Computed values

Task: estimate the optB86b-vdW result for a free-standing 2D crystal of WTe$_2$.
Answer: heat of formation 0.01 eV per atom

Q: What does WC give for Pb$_5$C$_3$Ge$_2$ [#156]?
A: The heat of formation is 1.12 eV per atom.

Task: estimate the DFT-PBEsol result for ScYN$_2$ [#156].
Answer: heat of formation -1.77 eV per atom

Task: estimate the DFT (LDA) result for Mg$_2$SnPF$_3$ [#123].
Answer: heat of formation -1.83 eV per atom

Q: What does DFT-PBE give for InGaAsBi [#25]?
A: The heat of formation is -0.08 eV per atom.

Task: estimate the DFT-r2SCAN result for ordered BaZr$_{0.5}$Ti$_{0.5}$O$_3$ [#99] (remark: doubtful: it includes the strain energy of another functional's geometry).
Answer: heat of formation -3.48 eV per atom

Task: estimate the PET-OMat-S (machine-learned potential) result for PbHgSSe [P4/mmm].
Answer: heat of formation -0.26 eV per atom

Task: estimate the DFT-PBEsol result for Pb3Tl2O5F2 [I4/mmm].
Answer: heat of formation -1.06 eV per atom

Q: What does SevenNet-l3i5 (machine-learned potential) give for La$_2$Zr$_2$O$_7$ [#36]?
A: The heat of formation is -3.40 eV per atom.
When La2Zr2O7 (Fd-3m) is measured, the formation enthalpy is -4102 kJ/mol (powder, 298 K, high-temperature oxide melt drop solution calorimetry).

Q: What does DFT-PBEsol give for ordered ZnS$_{0.5}$Se$_{0.5}$ [#166]?
A: The heat of formation is -0.47 eV per atom.

Q: What does DFT-PBEsol give for Co6Ir [P-3m1]?
A: The heat of formation is 0.07 eV per atom.

Q: What does DFT-PBEsol give for ordered Cd$_{0.5}$Hg$_{0.5}$SnS$_2$ [#156]?
A: The heat of formation is -0.27 eV per atom.